DFT results

Sn3CuTa2Zr3 (space group P63/mcm) by r2SCAN -> V/N 19.7 Å^3/atom
GaLaO (space group Cmcm) by r2SCAN -> V/N 21.5 Å^3/atom
GeP (space group R3m) by r2SCAN -> V/N 22.9 Å^3/atom; vs experimental value: GeP (C2/m): volume 20.75 Å³/atom (90 K, diffraction)
Al2Be2CSe2S (space group Pmm2) by r2SCAN -> V/N 16.1 Å^3/atom
Nb2CaCN2 (space group P63/mmc) by r2SCAN -> V/N 12.1 Å^3/atom
YGe4 (space group Cmmm) by r2SCAN -> V/N 20.4 Å^3/atom
NiGeO3 (space group C2/c) by r2SCAN+U -> V/N 10.7 Å^3/atom
Ra6TmAcB6O18 (space group R-3) by PBE0 -> V/N 15.7 Å^3/atom
chalcopyrite SnBeP2 by r2SCAN+rVV10 -> V/N 19.7 Å^3/atom
BiY6Ca2Se7 (space group Fm-3m) by r2SCAN -> V/N 25.3 Å^3/atom
Li2In3AlGe2Sb2 (space group C2) by r2SCAN -> V/N 25.5 Å^3/atom
CdBi2Se4 (space group R-3m) by r2SCAN+D4 -> V/N 27.4 Å^3/atom
CaMg2C3O9 (space group Cc) by r2SCAN -> V/N 10.5 Å^3/atom
MoCrAl2O6 (space group P-3m1) by r2SCAN+U -> V/N 10.0 Å^3/atom
ZnIr2Os2Ti2Si (space group R-3m) by r2SCAN -> V/N 13.8 Å^3/atom
Co7Mn (space group Im-3m) by r2SCAN -> V/N 11.3 Å^3/atom
Cu2MgTiO4 (space group C2/m) by r2SCAN+U -> V/N 11.3 Å^3/atom
Ta2La2CaN6 (space group I4/mmm) by r2SCAN -> V/N 14.8 Å^3/atom
AlBe4Fe (space group F-43m) by PBEsol -> V/N 8.8 Å^3/atom
HfBa2S4 (space group I4/mmm) by r2SCAN+rVV10 -> V/N 27.2 Å^3/atom
Mo3ZnTe2Se2 (space group P1) by r2SCANh -> V/N 22.1 Å^3/atom
Zn4Sr9LiSb9 (space group Pmc21), non-spin-polarized by r2SCAN+rVV10 -> V/N 30.4 Å^3/atom
Ti2MnNi3Sb3 (space group Imm2) by r2SCAN -> V/N 17.2 Å^3/atom
MoTa4In2Se10 (space group P-3m1) by rev-vdW-DF2 -> V/N 22.6 Å^3/atom